Compound	Space group	Case	Functional	Result	measured
calcium carbide	I4/mmm, tetragonal	at 5 GPa	GGA-PBEsol	lattice constant a 3.715 Å; lattice constant c 6.257 Å; density 2.466 g/cm³; mean distance to the nearest neighbour 1.672 Å; shortest distance from C to its first shell of neighbours 1.259 Å; longest distance from C to its first shell of neighbours 1.259 Å	CaC2 (C11 tetragonal, I4/mmm) at ambient pressure: density 2.22 g/cm³; CaC2 (I, tetragonal, I4/mmm) at ambient pressure: a = 3.89, c = 6.38 Å
AgIn	P3m1, trigonal	-	GGA-PBEsol	lattice constant a 3.118 Å; lattice constant c 9.671 Å; density 9.081 g/cm³; mean distance to the nearest neighbour 2.895 Å	-
B2 PdCu	Pm-3m	at 5 GPa	GGA-PBEsol	lattice constant a 2.937 Å; density 11.14 g/cm³; mean distance to the nearest neighbour 2.543 Å; shortest distance from Cu to its first shell of neighbours 2.543 Å; longest distance from Cu to its first shell of neighbours 2.543 Å; change in volume -2.494 %	PdCu (CsCl type (B2), Pm-3m) at ambient pressure: a = 2.995 Å
ScRh	R-3m, rhombohedral	-	GGA-PBEsol	lattice constant a 4.506 Å; lattice constant c 5.526 Å; density 7.582 g/cm³; mean distance to the nearest neighbour 2.760 Å; mean distance from Rh to its 8 nearest neighbours 2.760 Å	-
β-tin	I41/amd, tetragonal	at 3 GPa	GGA-PBEsol	lattice constant a 5.730 Å; lattice constant c 3.121 Å; density 7.693 g/cm³; mean distance to the nearest neighbour 2.970 Å; shortest distance from Sn to its first shell of neighbours 2.970 Å; longest distance from Sn to its first shell of neighbours 3.121 Å	Sn (β (white), I41/amd) at ambient pressure: density 7290 kg/m³ (293 K); Sn (β tetragonal, I41/amd) at ambient pressure: a = 5.831 Å
rock-salt calcium sulfide	Fm-3m, cubic	-	GGA-PBEsol	lattice constant a 5.639 Å; density 2.672 g/cm³; mean distance to the nearest neighbour 2.819 Å; shortest distance from Ca to its first shell of neighbours 2.819 Å; longest distance from Ca to its first shell of neighbours 2.819 Å	a = 5.68 Å (cF8), density 2.58 g/cm³ (oldhamite, cubic)
A15 V3Ge	Pm-3n	-	GGA-PBEsol	lattice constant a 4.703 Å; density 7.196 g/cm³; mean distance to the nearest neighbour 2.421 Å	a = 4.78 Å (A15)
ordered Hg0.5Zn0.5S	R3m, rhombohedral	-	GGA-PBEsol	lattice constant a 3.956 Å; lattice constant c 19.66 Å; density 6.170 g/cm³; mean distance to the nearest neighbour 2.376 Å	-
rock-salt sodium bromide	-	+2% biaxial strain in the (111) plane	r²SCAN	lattice constant a 5.980 Å; density 3.199 g/cm³; mean distance to the nearest neighbour 2.990 Å; shortest distance from Na to its first shell of neighbours 2.990 Å; longest distance from Na to its first shell of neighbours 2.990 Å; strain normal to the (111) plane -1.617 %	unstrained NaBr (cubic, Fm-3m): a = 5.96 Å (single crystal), density 3.203 g/cm³ (298 K)
inverse perovskite La3InN	-	-	GGA-PBEsol	lattice constant a 5.065 Å; density 6.972 g/cm³; mean distance to the nearest neighbour 2.742 Å	a = 5.129 Å (powder X-ray diffraction), density 6.821 g/cm³ (cubic, calculated from X-ray lattice parameter)
tetragonal lead titanate	-	-2% biaxial strain in the (001) plane	GGA-PBEsol	lattice constant a 3.784 Å; density 7.715 g/cm³; mean distance to the nearest neighbour 1.976 Å; longest distance from O to its first shell of neighbours 1.954 Å; strain normal to the (001) plane 6.917 %	unstrained PbTiO3 (tetragonal perovskite, P4mm): a = 3.902, c = 4.156 Å (single crystal, 298 K, neutron diffraction); unstrained PbTiO3 (tetragonal, P4mm): density 7.94 g/cm³ (calculated from crystal structure)
cubic ReO3	Pm-3m	-	GGA-PBEsol	lattice constant a 3.747 Å; density 7.392 g/cm³; mean distance to the nearest neighbour 1.874 Å; shortest distance from O to its first shell of neighbours 1.874 Å; longest distance from O to its first shell of neighbours 1.874 Å	a = 3.75 Å (cubic), density 7.43 g/cm³
In2GaN3	P-3m1, trigonal	+2% biaxial strain in the (0001) plane	GGA-PBEsol	lattice constant a 3.248 Å; lattice constant c 7.752 Å; density 8.004 g/cm³; mean distance to the nearest neighbour 2.256 Å; shortest distance from Ga to its first shell of neighbours 2.202 Å; longest distance from Ga to its first shell of neighbours 2.202 Å	-
GaAlBP3	P3m1, trigonal	-	GGA-PBEsol	lattice constant a 3.628 Å; lattice constant c 9.097 Å; density 3.210 g/cm³; mean distance to the nearest neighbour 2.163 Å	-
tetragonal lanthanum dicarbide	I4/mmm, tetragonal	-1% biaxial strain in the (001) plane	GGA-PBEsol	lattice constant a 3.853 Å; lattice constant c 6.537 Å; density 5.576 g/cm³; mean distance to the nearest neighbour 1.737 Å; shortest distance from La to its first shell of neighbours 2.621 Å; longest distance from La to its first shell of neighbours 2.800 Å	unstrained LaC2 (body-centred tetragonal, I4/mmm): a = 3.94, c = 6.572 Å; unstrained LaC2 (tetragonal, I4/mmm): density 5.29 g/cm³ (298 K)
AlB2-type tantalum diboride	-	-	GGA-PBEsol	lattice constant a 3.087 Å; lattice constant c 3.281 Å; density 12.42 g/cm³; mean distance to the nearest neighbour 1.996 Å; shortest distance from Ta to its first shell of neighbours 2.423 Å; longest distance from Ta to its first shell of neighbours 2.423 Å	a = 3.085 Å (hexagonal), density 12.6 g/cm³ (AlB2 type, X-ray density)